ZnY5Mg4 (space group P4/mmm, tetragonal), calcium-for-yttrium substitution (site 2 of 3), x_Ca = 20%; hybrid DFT (HSE06); mean density of states in a window of roughly ±0.4 eV centred on EF: 0.744 states/eV per atom
Al2AsBi (space group I-42d), neutral As-on-Al antisite, 32-atom cell, from the pure elements; mBEEF (remark: doubtful: it includes the strain energy of another functional's geometry); formation energy: 1.79 eV
ZnSrOTe (space group Cmc21, orthorhombic); HISS; CBM effective mass: 0.23 mₑ
Cu3NiCo (11-20) surface (space group R3m, rhombohedral), d_slab = 7.4 Å; AM05; mean density of states in a window of roughly ±0.2 eV centred on EF: 0.914 states/eV per atom; DOS spin polarization near EF: -56.84 %; largest single-site spin moment (m_max): 1.822 μB
Cs3F2Cl (space group P-3m1), (10-10) surface, 11.4 Å film; PET-MAD-S 1.6 (machine-learned potential); surface energy per unit area: 0.37 J m-2
BiSc2O (space group P4/nmm, tetragonal); SevenNet-l3i5 (machine-learned potential); C11: 119.7 GPa; C12: 132.7 GPa; C13: 36.58 GPa; C33: 182.2 GPa; C44: 0.24 GPa
Ir3Ba2O8 (110) surface (space group C2/m, monoclinic), d_slab = 11.1 Å; hybrid DFT (HSE06) (remark: doubtful: it includes the strain energy of another functional's geometry); surface energy per unit area: 0.74 J m-2
BiSeBr (space group P63mc, hexagonal), two-dimensional crystal, 4 ML; HSE12; calculated lowest direct bandgap: 1.558 eV; vs observed: BiSeBr (Pnma): smallest direct gap = 1.54 eV (film, room-temperature photoluminescence peak)
Cu3Ti2Si (10-10) surface (space group P63/mmc, hexagonal), d_slab = 4.2 Å; hybrid DFT (HSE06); mean density of states in a window of roughly ±0.2 eV centred on EF: 0.358 states/eV per atom; DOS spin polarization near EF: 1.95 %
GaAuTe2 (space group I-42d, tetragonal), neutral gold vacancy, 32-atom supercell, elemental reference states; DFT (PBEsol); formation energy: 0.04 eV
Ca2RhAl3 (space group P63/mmc), (10-10) surface, 9.6 Å film; HSE12s; calculated band gap Eg: 0.00 eV
stannite SnZnAg2S4, mercury-for-silver substitution, substituted fraction x = 1/8; LAK; calculated largest Eg near the Fermi energy: 0.699 eV; calculated energy separation between the highest filled and lowest empty states: 0.000 eV
Mg2Y3 (space group P4/mmm); DFT (PBEsol); formation energy per atom: -0.07 eV atom⁻¹
Co5GeSi4 (110) surface (space group P4/m, tetragonal), d_slab = 13.6 Å; DFT (r2SCAN); mean density of states in a window of roughly ±0.2 eV centred on EF: 0.388 states/eV per atom
CrThS3 (space group Pnma, orthorhombic); DFT (PBEsol) (remark: not the ground state); net magnetic moment μ: 0.47 μB per atom
Cs2Tl3Cl5 (space group C2/m), (100) surface, 13.3 Å film; HISS; calculated lowest direct bandgap: 4.341 eV
In2MgSr8 (010) surface (space group Immm, orthorhombic), d_slab = 9.6 Å; DFT (PBEsol); surface energy per unit area: 0.49 J m-2
GaPd2MgSr (100) surface (space group I-4m2, tetragonal), d_slab = 8.4 Å; hybrid DFT (HSE06); work function: 3.55 eV
Mg2AgInSe4 (space group Cm), (010) surface, 8.5 Å film; hybrid DFT (HSE06); electron affinity (EA): 3.97 eV
RhAlCl6, Pt substituting for Rh in a sheet, 1 in 4; DFT (r2SCAN); substitution energy: 1.48 eV
NbHf4C2N3 (space group I4mm, tetragonal), neutral niobium vacancy, simulation box of 50 atoms; hybrid DFT (HSE06); mean density of states in a window of roughly ±0.4 eV centred on EF: 0.199 states/eV per atom
GaZn2Au2Sc (space group P-3m1, trigonal); PET-OMAD-S (machine-learned potential); formation energy per atom: -0.45 eV atom⁻¹
V2NiO6 (space group Amm2, orthorhombic); r2SCAN+rVV10 (remark: doubtful); CBM effective mass: 2.32 mₑ
Mg4Pb4Te3SSe4 (space group P1); DFT (LDA) (remark: doubtful: it includes the strain energy of another functional's geometry); formation energy per atom: -0.80 eV atom⁻¹